Simulation summary

Crystal & Space group & observed & Theory & B$_{0}$ [GPa] \\
\hline
tetragonal copper beryllium gallium sulfide (CuBe$_{2}$GaS$_{4}$) & No. 121 & - & r2SCAN & 92 \\
orthorhombic chromium iridium oxide (CrIrO$_{4}$) & No. 65 & - & r2SCAN & 257 \\
orthorhombic sodium cadmium aluminum fluoride (NaCdAlF$_{6}$) & No. 62 & - & r2SCAN & 65 \\
rhombohedral ZnGaPS & No. 160 & - & r2SCAN+rVV10 & 85 \\
Zr6C5 & C2/m & - & r2SCAN & 192 \\
orthorhombic intermetallic Ti$_{6}$Zn$_{5}$In & No. 71 & - & r2SCAN & 112 \\
cubic titanium vanadium carbide (TiV$_{3}$C$_{4}$) & No. 221 & - & r2SCAN & 306 \\
orthorhombic strontium zinc oxide (SrZn$_{2}$O$_{3}$) & No. 71 & - & r2SCAN & 134 \\
La3Ga2Al9 & Immm & - & r2SCAN & 71 \\
hexagonal intermetallic Lu$_{3}$Pd$_{2}$In$_{3}$ & No. 189 & - & r2SCAN & 86 \\
ZrSi2O6 & C2/c & - & r2SCAN & 100 \\
δ′-SrSiO3 & P21/c & SrSiO3 (Pm-3m): bulk modulus 211 GPa (diamond-anvil cell P-V data) & r2SCAN & 86 \\
monoclinic CdO$_{6}$Sr$_{2}$W & - & - & r2SCAN & 137 \\
double perovskite Ca$_{3}$TeO$_{6}$ & - & - & r2SCAN & 126 \\
Zr2Ni2Si3 & Cmcm & - & r2SCAN & 172 \\
Ti$_{3}$SnC$_{2}$ MAX phase & No. 194 & - & r2SCAN & 170 \\
Ni8SiP2 & P-3 & - & r2SCAN & 219 \\
monoclinic intermetallic Mg$_{3}$Co$_{2}$Ga$_{7}$ & No. 15 & - & r2SCAN & 84 \\
orthorhombic strontium zinc oxide (SrZnO$_{2}$) & No. 62 & - & r2SCAN & 104 \\
monoclinic scandium zirconium nitride (Sc$_{8}$ZrN$_{6}$) & No. 12 & - & r2SCAN & 146 \\
Cu3Sn & Cmcm & bulk modulus 113.8 GPa (by the pulse-echo method) & r2SCAN & 125 \\
BaZrN2 & P4/nmm & - & r2SCAN+rVV10 & 111 \\
orthorhombic indium aluminum nitride (InAlN$_{2}$) & No. 33 & - & r2SCAN & 174 \\
hexagonal tantalum gallium aluminum carbide (Ta$_{4}$GaAlC$_{2}$) & No. 187 & - & r2SCAN & 210 \\
pyrochlore-type La$_{2}$Zr$_{2}$O$_{7}$ & - & bulk modulus 171 GPa (pyrochlore, 298 K, value for fully dense material, ultrasonic pulse-echo) & r2SCAN & 170 \\
cubic niobium tin antimonide (Nb$_{6}$SnSb) & No. 200 & - & r2SCAN & 176 \\
cubic sodium zinc bromide (Na$_{6}$ZnBr$_{8}$) & No. 225 & - & r2SCAN+rVV10 & 22 \\
MAX-phase Nb$_{2}$GaC & - & - & r2SCAN & 188 \\
tetragonal Ba$_{6}$SbP$_{3}$ & No. 122 & - & r2SCAN+rVV10 & 29 \\
orthorhombic iridium silicide (Ir$_{2}$Si) & No. 62 & - & r2SCAN & 303 \\
monoclinic FeSbTe & No. 14 & - & r2SCAN & 102 \\
tetragonal yttrium tantalum nitride (Y$_{4}$TaN$_{5}$) & No. 79 & - & r2SCAN & 168 \\